First-principles data

GGA-PBE gives MnPd (R3̄m) (remark: not the ground state) a density of 8.793 g/cm³, a mean distance to the nearest neighbour of 2.698 Å, a lattice constant a of 2.876 Å, a lattice constant c of 12.76 Å and a mean distance from the Mn site to its 12 nearest neighbours of 2.787 Å. r²SCAN predicts that Ca2TiRuO6 (I4/m) has a density of 4.766 g/cm³, a mean distance to the nearest neighbour of 2.043 Å, a lattice constant a of 5.380 Å, a lattice constant c of 7.827 Å and a mean distance from the Ca site to its 12 nearest neighbours of 2.728 Å. GGA-PBEsol gives AlB₂Fe₂ (Cmmm) a density of 5.983 g/cm³, a mean distance to the nearest neighbour of 1.996 Å, a lattice constant a of 2.895 Å, a lattice constant b of 11.00 Å, a lattice constant c of 2.795 Å and a mean distance from the Fe site to its 6 nearest neighbours of 2.126 Å. Experiment gives it a = 2.923, b = 11.027, c = 2.865 Å (powder XRD, on the paper's own axes). GGA-PBEsol predicts that HfN₂Nb (P4/mmm) has a density of 11.40 g/cm³, a mean distance to the nearest neighbour of 2.217 Å, a lattice constant a of 3.136 Å, a lattice constant c of 4.437 Å and a mean distance from the Nb site to its 6 nearest neighbours of 2.218 Å.